1. Au3CuSn4 in P-3m1, trigonal: PET-OMat-S (machine-learned potential) (remark: without LO-TO splitting) highest zone-center phonon frequency 205 cm⁻¹
2. Pb2HfSnO6 in I4/m, at 8 GPa: DFT (PBE) volume 13.6 Å³ per atom
3. CaMg14W in P-6m2: DFT (r2SCAN) (remark: doubtful: it includes the strain energy of another functional's geometry) formation energy 0.20 eV per atom
4. GaInN2 in Pmc21, Pm order with 67% unlike pairs: HSE06@PBE computed band gap 1.69 eV [expt.: In0.5Ga0.5N (alloy, wurtzite, P63mc): band gap 1.75 eV (film, 295 K, optical absorption)]
5. cubic perovskite BaNbO3 in Pm-3m, cubic, ε_[110] = -0.75%, uniaxial: DFT (r2SCAN) density of states within about 0.2 eV of the Fermi level 0.249 states/eV per atom, energy relative to the unstrained cell 0.568 meV/atom, uniaxial stress, positive in tension -1.785 GPa
6. Pb2In2Se5 in P-3m1, trigonal: rev-vdW-DF2 (remark: without LO-TO splitting) highest zone-center phonon frequency 182 cm⁻¹
7. K3Ca2Cl7 in I4/mmm: MACE-MPA-0 (machine-learned potential) (remark: without LO-TO splitting) highest zone-center phonon frequency 285 cm⁻¹
8. ScIn2AlN4 in P4mm, tetragonal, ε_[110] = +1.6%, uniaxial: DFT (PBE) volume 11.8 Å³ per atom
9. ordered Mg0.75Zn0.25Se in Pm-3m, cubic: PET-OMat-S (machine-learned potential) volume 20.6 Å³ per atom
10. GeBi2Te4, freestanding sheet, biaxial in-plane strain ε = +1%: DFT (PBE) (remark: doubtful) ionization potential 5.32 eV
11. rock-salt scandium monoselenide, ε_[111] = +1.6%, uniaxial: MACE-MPA-0 (machine-learned potential) (remark: without LO-TO splitting) highest zone-center phonon frequency 192 cm⁻¹
12. C54 TiSi2 in Fddd, -2.4% biaxial strain in the (010) plane, other dimensions held: DFT (PBE) computed band gap 0.00 eV [expt.: unstrained TiSi2 (Fddd): band gap 0 eV (a metal, no gap)]
13. lanthanum aluminum germanide (LaAlGe) in I41md, tetragonal, ε_[110] = +1.5%, uniaxial: DFT (PBE) computed band gap 0.00 eV [expt.: unstrained LaAlGe (body-centred tetragonal, LaPtSi type, I41md): band gap 0 eV (metallic, no gap)]
14. AgAlSSe in Cc, monoclinic, -0.75% (010) biaxial strain: MACE-MPA-0 (machine-learned potential) energy relative to the unstrained cell 0.647 meV/atom, mean in-plane stress, positive in tension -0.583 GPa
15. AgCuNiSn in Pmm2, orthorhombic: DFT (PBE) (remark: doubtful: it includes the strain energy of another functional's geometry) formation energy 0.01 eV per atom
16. CrTiCN in Cm, monoclinic: DFT (PBE) formation energy -0.76 eV per atom